## orthorhombic TlInAsBr (Fmmm)
PBE results
electronic density of states near the Fermi level (within about 0.2 eV): 0.163 states/eV per atom

## rhombohedral In4NPAs2 (R3m), uniaxial strain ε = -4.5% along [0001]
LDA results
calculated bandgap energy: 0.00 eV

## tetragonal Pb3ZrTi2O9 (P4mm), +1.2% biaxial strain parallel to (100)
PBE results
average electron effective mass: 1.01 m_0

## 2H delafossite AgAlO2, +4.5% biaxial strain parallel to (0001)
PBE0@PBE results
calculated direct band gap: 5.045 eV

## cubic double perovskite Sr2CdWO6 (Fm-3m)
revTPSS results
average electron effective mass: 2.02 m_0

## monoclinic In5AlN3As3 (Cm), +2.25% axial strain along [010] at fixed cross-section
PBE results
mean nearest-neighbour distance: 2.242 Å
shortest Al–X distance (X in the first shell): 1.905 Å
longest Al–X distance (X = first-shell neighbor): 1.936 Å

## trigonal Sn2PtS6 (P-3m1)
PET-OMat-S+D3(BJ) (machine-learned potential) results
bulk elastic modulus: 42 GPa

## orthorhombic Zr2SiN4 (Imma)
MACE-MPA-0 (machine-learned potential) results
VRH shear modulus G: 70.92 GPa
Young's modulus (Voigt–Reuss–Hill average): 188.3 GPa
VRH Poisson's ratio: 0.328
longitudinal acoustic velocity (polycrystalline average): 7.247 km/s
vt (polycrystal): 3.668 km/s
θD from elastic constants: 534.8 K

## Ta2NiTe5, ultrathin sheet
PBEsol results
mean nearest-neighbour distance: 2.633 Å
distance between the outermost atomic planes: 4.641 Å
unit-cell edge length a: 3.571 Å
cell length b: 16.46 Å
mean first-shell distance ⟨R⟩ for the Te site: 2.713 Å

## rhombohedral InScZnO4 (R3m), -1.6% biaxial strain parallel to (11-20)
PBEsol results
remark: doubtful
reciprocal of the direction-averaged inverse hole effective mass: 2.045 m_0

## lonsdaleite Si, -0.5% biaxial strain parallel to (10-10)
GW (G₀W₀@LDA) results
calculated bandgap energy: 0.94 eV
lab value: unstrained Si (4-layer polytype, P63/mmc): band gap = 1.2 eV (optical transmission)

## LiCdF3 (Pm-3m)
LDA results
calculated direct band gap: 2.109 eV

## orthorhombic CoPt2Ni (Cmmm)
PBEsol results
remark: not the ground state
electronic density of states near the Fermi level (within about 0.4 eV): 1.562 states/eV per atom
maximum local spin moment: 1.802 Bohr magnetons

## monoclinic ZrWMo2N4 (P2/m)
r2SCAN results
unit-cell edge length a: 4.999 Å
cell length b: 2.925 Å
c-axis lattice parameter: 5.775 Å
ρ_calc: 10.29 g/cm³
mean nearest-neighbour distance: 2.183 Å
conventional unit cell angle β: 90.14 deg

## monoclinic HfPtS4 (P2/m)
LDA results
calculated direct band gap: 0.859 eV

## trigonal WVSe2Te2 (P3m1)
rev-vdW-DF2 results
ρ_calc: 7.879 g/cm³
mean nearest-neighbour distance: 2.588 Å
unit-cell edge length a: 3.433 Å
c-axis lattice parameter: 26.76 Å
mean bond length between the V site and its 6 nearest neighbours: 2.595 Å